Simulation summary

Task: estimate the HSE06 result for Tl2SnS3 (C2/m).
Answer: E_f -0.44 eV atom⁻¹

Q: What does HSEsol give for B31 rhodium germanide?
A: The E_f is -0.77 eV atom⁻¹.
In experiments on it, the formation enthalpy is -113.8 kJ/mol (direct synthesis calorimetry).

Task: estimate the vdW-DF-cx result for hexagonal CeNi2Al3 (P6/mmm).
Answer: mean atomic volume 16.0 Å³ per atom

Task: estimate the PBEsol result for ZnTe (F-43m).
Answer: a 6.070 Å
Experimentally, it has a = 6.09 Å (zincblende, 300 K).